DFT results

When monoclinic Al4 As4 Ga2 N1 P1 (space group #8) (strained +4.5% in shear between [001] and [010]) is calculated with DFT-HSE06, the calculated band gap is 1.06 eV. We ran DFT-HSE06 on orthorhombic Al3 As3 Ga2 Sb2 (space group #44) ((001)-plane biaxial strain: +3%, cell clamped out of plane) and found that its calculated smallest valence-to-conduction band gap at the same k-point is 1.168 eV, its strain energy is 19.86 meV atom⁻¹ and its direction-averaged in-plane stress σip (positive for tension) is 3.921 GPa. We ran DFT-PBEsol on tetragonal Be2 Se1 Te1 (space group #122) and found that its bulk modulus is 69 GPa. When orthorhombic Mo2 Ta1 Ti1 (space group #47) is calculated with DFT-PBEsol, the DOS near EF (about ±0.2 eV) is 1.150 states/eV per atom, the Fermi-surface average of vF is 4.659 10⁵ m/s, the G_Hill is 60.19 GPa, the VRH Young's modulus is 165.1 GPa, the direction-averaged Drude plasma frequency is 7.557 eV and the ρ0λ averaged over transport directions is 5.087 10⁻¹⁶ Ω m². We ran r2SCAN+D3(BJ) on rhombohedral Pt1 S6 Sn1 Ti1 (space group #146) ((0001)-plane biaxial strain: +2.4%, cell clamped out of plane) and found that its average distance from each atom to its closest neighbor is 2.422 Å and its minimum first-shell coordination distance d_min of S is 2.399 Å. We ran optB86b-vdW on trigonal Br6 Cd1 In1 V1 (space group #149) (constrained to the InMnVBr6 lattice) and found that its magnetic moment is 0.23 μ_B/atom. When Al4GeHfO10 (space group Amm2) is calculated with DFT-PBEsol, the conduction-band effective mass is 0.51 m₀. We ran PET-OMat-S (machine-learned potential) on tetragonal Al1 Be2 Cu1 Te4 (space group #121) (at a pressure of 1.5 GPa) and found that its min. optical phonon freq. at Γ (imag. as negative) is 70.88 cm-1. When rhombohedral As3 Ga4 In1 P2 (space group #160) is calculated with DFT-HSE06, the enthalpy of formation is -0.44 eV atom⁻¹. We ran DFT-PBEsol on CaSnTi2O6 (space group Amm2) and found that its shear sound speed (polycrystalline) is 3.248 km s⁻¹ and its ΘD (elastic) is 462.9 K. As measured, HfS2 (P-3m1) at ambient pressure has a highest zone-centre phonon of 336 cm⁻¹ (single crystal, Raman scattering). When rhombohedral hafnium disulfide (HfS2) (space group #166) (at a pressure of 1 GPa) is calculated with vdW-DF2 (remark: without LO-TO splitting), the ω_max(Γ) is 319 cm-1. When trigonal Ge2 S2 Se4 Sn1 (space group #156) is calculated with r2SCAN+D3(BJ)-ATM, the enthalpy of formation is -0.28 eV atom⁻¹.